DFT results

With PBEsol, we obtain for NiMnO₂ in C2/m, #12 a volume of 9.4 Å³/atom. With PW91, we obtain for YAlN2 in R-3m a volume of 11.7 Å³/atom. Calculations on Ga₂CdPdBa in P4/nmm, #129 with rSCAN yield a density of states within about 0.2 eV of the Fermi level of 0.625 states/eV per atom. With SevenNet-l3i5 (machine-learned potential), we obtain for NbHf₂N₃ in P3̄m1, #164 a volume of 11.5 Å³/atom. Calculations on HfC in P63/mmc (started as wurtzite) with PBE yield a volume of 14.8 Å³/atom. Calculations on W₂V₂CN₃ in Pmm2, #25 ((001) in-plane biaxial strain of +1%) with optB88-vdW yield a volume of 9.8 Å³/atom. With PBE, we obtain for Fe₄ErAs₁₂ in Im3̄, #204 a volume of 17.0 Å³/atom. With WC, we obtain for rock-salt hafnium(III) nitride a volume of 11.5 Å³/atom. In experiments on it, the volume is 11.53 Å³/atom (diffraction). With rev-vdW-DF2, we obtain for HfSi₄C₃Ge₂ in R3m, #160 a volume of 14.2 Å³/atom. With LDA, we obtain for YCuTe₂ in P4̄m2, #115 (remark: doubtful) a density of states within about 0.2 eV of the Fermi level of 0.047 states/eV per atom. With PBE, we obtain for Ga₃InN₃Sb in Pmm2, #25 (-0.8% [100] uniaxial strain) a lattice constant a of 3.236 Å, a lattice constant b of 7.887 Å, a lattice constant c of 5.031 Å, a density of 6.307 g/cm³, a mean distance to the nearest neighbour of 2.133 Å and a shortest distance from Sb to its first shell of neighbours of 2.746 Å. Calculations on VRu5Co4 in P4/mmm with PET-OMat-S (machine-learned potential) yield a lowest optical phonon at the zone centre (negative if imaginary) of 73.77 cm⁻¹.